r²SCAN run on ε-nickel nitride, +2.4% biaxial strain parallel to (101̄0), zero out-of-plane strain (remark: without LO-TO splitting) finished: top optical phonon = 595 cm-1
r²SCAN run on In₃AlNSb₃ (Amm2), +1.5% [010]/[001] shear strain finished: density of states within about 0.2 eV of the Fermi level = 0.208 states/eV per atom, energy relative to the unstrained cell = 0.487 meV/atom, shear stress = 0.382 GPa
LDA run on MgHfGa₂ (P4/mmm) finished: elastic Debye temperature = 358.1 K
r²SCAN run on L12 TiIr₃ (Pm3̄m), P = 2 GPa finished: volume = 14.2 Å³/atom; vs experiment: TiIr3 (Pm-3m) at ambient pressure: volume 14.36 Å³/atom (diffraction)